Computed values

hexagonal ordered Mo0.5W0.5S2 (P-6m2) by GFN1-xTB (tight binding) (remark: doubtful: it relaxed to a cell whose proportions differ from the given one's by over 8%) => CBM effective mass 0.85 m_e
rhombohedral ordered Si0.5Ge0.25Sn0.25 (R3m), uniaxial strain ∥ [0001]: +1% by GFN1-xTB (tight binding) => elastic strain energy 0.879 meV atom⁻¹, stress along the uniaxial loading direction (positive for tension) 1.130 GPa
wurtzite BP, uniaxial strain ∥ [11-20]: +3% by GGA-PBE => mean atomic volume 12 Å³ per atom; vs observed: unstrained BP (F-43m): volume 11.77 Å³/atom (diffraction)
Zn2HgTe3 (Imm2) by PET-OMat-S (machine-learned potential) => mean atomic volume 32 Å³ per atom
rhombohedral BiSbTe3 (R3m), 4 GPa by GGA-PBEsol => cell length a 4.291 angstrom, c-axis lattice parameter 27.66 angstrom, crystal density 8.058 g/cm^3, average nearest-neighbor distance 3.071 angstrom, minimum first-shell distance around Sb 3.051 angstrom, longest Sb–X distance (X = first-shell neighbor) 3.073 angstrom
tetragonal CuBiO2 (P4mm) by GGA-PBE => mean atomic volume 15 Å³ per atom
SiO2 (Ima2) by GGA-PBEsol => calculated direct gap Eg,dir 5.949 eV; vs observed: SiO2 (P42/mnm): optical gap 8.75 eV (single crystal, 290 K, optical absorption threshold)
NaCl-type LaS by MACE-MPA-0 (machine-learned potential) => mean atomic volume 25 Å³ per atom; vs observed: volume 24.24 Å³/atom (diffraction)
SnPtS4 (P3m1) by PBE+D3(BJ) (remark: without LO-TO splitting) => top zone-centre optical mode 353 cm^-1
Al2SeS (R3m) by PBE+D3(BJ) => CBM effective mass 0.49 m_e
Cd2Zn3S5 (R3m), +2.4% biaxial strain in the (0001) plane by GGA-PBEsol => CBM effective mass 0.14 m_e
PtCu2Al (R-3m) by WC => N(E) within ~0.2 eV of EF 0.392 states/eV per atom, avg. Fermi velocity vF 6.340 10⁵ m/s